DFT results

DFT (PBEsol) gives Al2NP [Pmc21] a harmonic average of the effective mass of holes over crystal directions of 0.439 m_e, a Hill-averaged shear modulus GH of 63.79 GPa, an E_VRH of 164.1 GPa, an isotropic Poisson ratio (VRH) of 0.286 and an empirical Vickers hardness estimate of 9.633 GPa.
HSE06+D3(BJ) predicts that TaZrS3Te [P3m1] has a volume per atom of 21 Å³ per atom.
BEEF-vdW gives SrCaAg2Cu2Si4 [C222] a heat of formation of -0.3 eV/atom.
SG4 gives Li2ZnAsS4 [I-42m] a volume per atom of 20 Å³ per atom.
r2SCAN meta-GGA gives MgZn2S3 [Pmn21] a volume per atom of 21 Å³ per atom.
HSE06 hybrid DFT predicts that Au2ZnCl4 (gold zinc chloride) [I-42m] has a calculated direct gap Eg,dir of 2.366 eV and a harmonic average of the effective mass of holes over crystal directions of 1.150 m_e.
PBE0 gives Hg3SSe2 [P3m1] (remark: doubtful: the k-mesh, or the interpolation on it, may be too coarse) a calculated direct gap Eg,dir of 0.570 eV.
Experiment gives unstrained Al (Fm-3m) a band gap of 0 eV (a metal, no gap). HSE06 hybrid DFT predicts that hcp Al (-1.6% uniaxial strain parallel to [0001]) has a calculated VBM–CBM gap of 0.0 eV.
r2SCAN meta-GGA gives TbMn2B2 (terbium manganese boride) [I4/mmm] (remark: not the ground state) a magnetization M of 2.0 μB/atom.
HSE06 hybrid DFT gives HfSnS4 (hafnium tin sulfide) [Cmmm] (remark: doubtful: it includes the strain energy of another functional's geometry) a heat of formation of -0.9 eV/atom.
HSE06 hybrid DFT predicts that NiPdZn2As2 (nickel palladium zinc arsenide) [P-4m2] (-0.75% uniaxial strain parallel to [100]) has a calculated VBM–CBM gap of 0.0 eV.
EAM (force field) gives Ti2PtAl5 [Cmmm] an incompressibility of 101 GPa.
revPBE0 gives Pb3Hf2O7 (lead hafnium oxide) [I4/mmm] (constrained to the Ba3Hf2O7 lattice) a calculated direct gap Eg,dir of 3.739 eV.
r²SCAN+rVV10 predicts that ThCdNAs [R-3m] (-1.5% uniaxial strain parallel to [11-20]) has an E(ε) − E(0) of 1.873 meV atom⁻¹ and a uniaxial stress (+ tensile, − compressive) of -1.939 GPa.
r2SCAN meta-GGA gives the Ru-In compound RuIn2 [Fddd] a Debye temperature ΘD from the average sound velocity of 294.5 K.
HISS gives SrIrRhSe6 (strontium iridium rhodium selenide) [P312] a calculated VBM–CBM gap of 0.0 eV.
DFT (PBEsol) gives ScTeSe [Cm] a Debye temperature ΘD from the average sound velocity of 262.9 K.
DFT-LDA predicts that KSeO2F [P21/m] (remark: doubtful: it includes the strain energy of another functional's geometry) has a heat of formation of -1.8 eV/atom.
HSE06 hybrid DFT gives Cd5HgS4Se2 [P-3m1] a heat of formation of -0.5 eV/atom.
HISS+SOC predicts that Ba2LuPO6 [Fm-3m] (under biaxial strain of -0.8% in the (001) plane) has a volume per atom of 12 Å³ per atom.
DFT-LDA predicts that the Ta-Nb-Au compound Ta2NbAu [P4/mmm] has a volume per atom of 17 Å³ per atom.
MS-PBEl predicts that the Au-Cu compound Au3Cu [Pmm2] has a N(E) within ~0.2 eV of EF of 0.318 states/eV per atom and an average Fermi velocity of 10.55 10⁵ m/s.
r2SCAN meta-GGA gives Mg2Hg2Se3Te [P3m1] (under biaxial strain of +2% in the (0001) plane, other dimensions fixed) a lowest q = 0 optical phonon frequency ν_opt (minus sign if imaginary) of 19.94 cm-1.
Experiment gives unstrained CaSe (Fm-3m) a smallest direct gap of 4.9 eV. DFT (PBEsol) predicts that rock-salt CaSe (+1.5% uniaxial strain parallel to [111]) has a calculated direct gap Eg,dir of 2.800 eV.
DFT-LDA gives TaNb3C2P2 [P3m1] a N(E) within ~0.2 eV of EF of 0.332 states/eV per atom.
SCAN predicts that Al3PAs2 [P3m1] (under biaxial strain of +2.4% in the (0001) plane, other dimensions fixed) has a calculated direct gap Eg,dir of 2.325 eV.
optB88-vdW gives AgPbF6 [P-1] a N(E) within ~0.2 eV of EF of 0.498 states/eV per atom.
rVV10 predicts that HfZrTi2S8 (hafnium zirconium titanium sulfide) [P3m1] (-1% uniaxial strain parallel to [11-20]) has a lowest q = 0 optical phonon frequency ν_opt (minus sign if imaginary) of -53.93 cm-1.
r2SCAN meta-GGA gives Ta2AuSi (tantalum gold silicide) [P4/mmm] a density of 15.10 g/cm^3, an avg. NN distance rNN of 2.745 Å, an a-axis lattice constant of 2.884 Å, a cell parameter along the c axis of 7.756 Å and a ⟨d⟩ from the Si site to its 12 NNs of 2.761 Å.
DFT (PBEsol) gives CdAc2O4 (cadmium actinium oxide) [I4/mmm] a heat of formation of -2.5 eV/atom.
MACE-MPA-0 (machine-learned potential) predicts that Hf3Si2 (hafnium silicide) [P4/mbm] (under biaxial strain of -3% in the (110) plane) has a lowest q = 0 optical phonon frequency ν_opt (minus sign if imaginary) of 89.95 cm-1.
DFT-LDA predicts that Cs2PbF6 [P-3m1] has an elastic constant C13 of 25.91 GPa, an elastic constant C33 of 43.10 GPa, an elastic constant C44 of 18.98 GPa, an isotropic Poisson ratio (VRH) of 0.309, a longitudinal wave velocity of the polycrystalline aggregate of 2.989 km s⁻¹ and a transverse wave speed cT in a polycrystalline solid of 1.571 km s⁻¹.